First-principles data

| Compound | Symmetry | System | Method | Remark | Result | experiment |
|---|---|---|---|---|---|---|
| hafnon (hafnium silicate) | - | Hf-site Nb (Nb_Hf), substitution level 1/6 | BLYP | - | total spin magnetic moment of the cell 1 Bohr magnetons; maximum site-projected spin moment 0.747 Bohr magnetons | - |
| Nb2Mo3 | C2/m | (100) surface, 19.4 Å film | DFT-r2SCAN | - | nearest-neighbor distance averaged over all atoms 2.676 Å; distance between the top and bottom atomic planes of the slab 17.87 Å; shortest interatomic contact 2.528 Å | - |
| (112̄0)-oriented ordered Ga₀.₂Al₀.₈P₀.₄Sb₀.₆ surface | R3m, No. 160 | film thickness 8.3 Å | DFT-PBEsol | - | VBM depth below vacuum 5.02 eV | - |
| (111)-oriented Cu3Au-type PdCu₃ surface | - | film thickness 8.4 Å | MACE-MPA-0 (machine-learned potential) | - | E_surf 1.28 J/m² | - |
| ordered Ga₀.₂₅Al₀.₇₅N | P4̄3m, No. 215 | - | PBE+D3(BJ) | - | calculated largest E_g near the Fermi energy 3.424 eV; calculated E_LUMO − E_HOMO 3.424 eV | Ga0.25Al0.75N (alloy, wurtzite, P63mc): band gap = 5.25 eV (film, 300 K, deep-UV photoluminescence) |
| C2 Hf2 N1 Ti1 | I4mm, No. 107 | neutral N vacancy defect (Vac_N), periodic cell with 30 atoms | DFT-r2SCAN | - | density of electronic states g(E) within roughly 0.4 eV on either side of the Fermi level 0.217 states/eV per atom | - |
| ordered Hf₀.₅Zr₀.₅N | P3̄m1, No. 164 | Zr-site Bi (Bi_Zr), substitution level 1/8 | PET-OMat-S (machine-learned potential) | - | substitution energy 6.46 eV | - |
| In2SeS | Pmn21 | - | DFT-PBE | - | direction-averaged hole mass m_h (harmonic mean) 0.621 m₀ | - |
| Hf1 N3 Ti1 Zr1 | I4mm, No. 107 | - | PET-OMat-S (machine-learned potential) | - | C44 108.2 GPa; Poisson's ratio (Hill) 0.266 | - |
| luzonite-type In₀.₇₅Ga₀.₂₅As | P4̄3m, No. 215 | neutral In vacancy defect (Vac_In), 32-atom host supercell, chemical potentials taken from the elemental phases | DFT (LDA) | - | E_f 3.26 eV | - |
| ordered Sc₀.₅Al₀.₅YN₂ | P4̄2m, No. 111 | neutral Sc vacancy defect (Vac_Sc), periodic cell with 32 atoms | mBJ | - | total spin magnetic moment of the cell 3 Bohr magnetons; maximum site-projected spin moment 0.480 Bohr magnetons | - |
| (112̄0)-oriented ordered In₀.₅Ga₀.₅Sb surface | P3m1, No. 156 | film thickness 4.5 Å | DFT-PBEsol | - | VBM depth below vacuum 5.07 eV | - |
| antimony telluride (Sb₂Te₃) | Pnma, No. 62 | atomically thin sheet, 2-layer-thick film | HSE06@PBE | - | calculated direct gap E_g,dir 0.957 eV | - |
| mercury (Hg) | - | film with its surfaces parallel to the (001) planes, about 8 Å thick, with indium in place of the outermost mercury | DFT-PBE | doubtful | density of electronic states g(E) within roughly 0.2 eV on either side of the Fermi level 0.552 states/eV per atom | - |
| O4 V1 W1 | Cmmm, No. 65 | - | DFT (LDA) | - | compression modulus 299 GPa | - |
| (001)-oriented scheelite-type yttrium orthovanadate surface | - | film thickness 8.3 Å | DFT-PBEsol | - | EA 4.50 eV | - |